Simulation summary

LAK gives Sn2Ge5Si [P3m1] a volume per atom of 26.9 Å³/atom.

PBEsol gives AuAgSn8 [#21] ((001)-plane biaxial strain: -1.5%) a d_max from Ag to its first coordination shell of 2.886 Å and an εzz (z normal to the (001) plane) of 1.649 %.

r²SCAN predicts that PbTaCSn [P3m1] has an electronic density of states near the Fermi level (within about 0.2 eV) of 0.593 states/eV per atom and a mean carrier speed at the Fermi energy of 4.504 10⁵ m/s.

HSE06 gives a two-dimensional crystal of ordered Sn0.5Ge0.5Se (remark: doubtful) an IP of 4.75 eV.

PET-OMAD-S (machine-learned potential) gives ordered Cd0.5Hg0.5Te [#156] (-3% [11-20] uniaxial strain) (remark: without LO-TO splitting) a highest phonon wavenumber at q = 0 (without LO–TO splitting) of 147 1/cm.

GFN1-xTB (tight binding) gives MoSSe [#164] (remark: doubtful: it relaxed to a cell whose proportions differ from the given one's by over 8%; without LO-TO splitting) a highest phonon wavenumber at q = 0 (without LO–TO splitting) of 370 1/cm. In experiments on MoSSe (P3m1), the highest zone-centre phonon is 442 cm⁻¹ (film, 1 layer, 10 K, Raman).

PBEsol gives Zn2HfSnO6 [#14] ((010)-plane biaxial strain: -3%) a volume per atom of 10.7 Å³/atom.

r²SCAN predicts that perovskite cesium cadmium fluoride ((001)-plane biaxial strain: +1%) has a volume per atom of 18.3 Å³/atom.

PBE+U predicts that PdMnBO4 [Pnma] has a unit-cell edge length a of 7.065 Å, a unit-cell edge length b of 6.247 Å and a c of 8.675 Å.

MACE-MPA-0 (machine-learned potential) predicts that TaWCN [#160] has a volume per atom of 10.7 Å³/atom.

PBE gives ScLiF4 [#166] a formation energy from the elements of -3.49 eV per atom.

MACE-MPA-0 (machine-learned potential) predicts that HfSnO4 [I41/a] has a volume per atom of 11.6 Å³/atom.